In the lab, TaS2 (Fmm2) at ambient pressure shows a volume of 35.06 Å³/atom (diffraction). With rVV10, we obtain for TaS2 (space group R3m, rhombohedral) (under 6 GPa pressure) a mean atomic volume of 18.2 Å³ per atom.
Calculations on Hf2PtS6 (space group R-3) with SCAN yield a harmonic average of the effective mass of holes over crystal directions of 0.579 m₀.
With r2SCAN, we obtain for LaInGeN2O2 (space group P3m1, trigonal) (at the lattice parameters of LaYGeN2O2) a single-crystal elastic constant C11 of 81.48 GPa, a single-crystal elastic constant C12 of 100.4 GPa, a single-crystal elastic constant C13 of 67.50 GPa, a single-crystal elastic constant C33 of 196.6 GPa and a single-crystal elastic constant C44 of 2.06 GPa.
With r2SCAN, we obtain for In7PAs4Sb2 (space group R3m) (+4.5% biaxial strain in the (10-10) plane) an E_strain of 35.15 meV atom⁻¹ and a mean in-plane normal stress in the tension-positive convention of 4.032 GPa.